Simulation summary

1. Ho6SbO12 [R-3]: r2SCAN volume per atom 13.3 Å³ per atom
2. CuPO3F [P-1]: HSE06+D3 volume per atom 12.9 Å³ per atom; vs measured: volume 13.04 Å³/atom (120 K, diffraction)
3. r-BS: r2SCAN+rVV10 volume per atom 13.7 Å³ per atom
4. Mo2S3 (molybdenum sulfide) [P21/m]: PBEsol volume per atom 15.9 Å³ per atom; vs measured: volume 16.48 Å³/atom (diffraction)
5. Sc3CoSi2 (scandium cobalt silicide) [Pnma]: r2SCAN volume per atom 17.8 Å³ per atom
6. Ti-Mo-Ni compound Ti3MoNi [Cmcm]: r2SCAN volume per atom 14.9 Å³ per atom
7. Co2ZrO6 (cobalt zirconium oxide) [P-31m]: r2SCAN volume per atom 10.0 Å³ per atom
8. Sr3Bi2O (strontium bismuth oxide) [Pbam]: r2SCAN volume per atom 31.0 Å³ per atom
9. In4SbP3 [Amm2]: r2SCAN+rVV10 volume per atom 27.6 Å³ per atom
10. Nd5CoTe2 [Pbam]: r2SCAN volume per atom 29.1 Å³ per atom
11. Li-Pd compound LiPd5 [C2/m]: r2SCAN volume per atom 14.5 Å³ per atom
12. W-Mo compound WMo2 [Fmmm]: r2SCAN volume per atom 15.7 Å³ per atom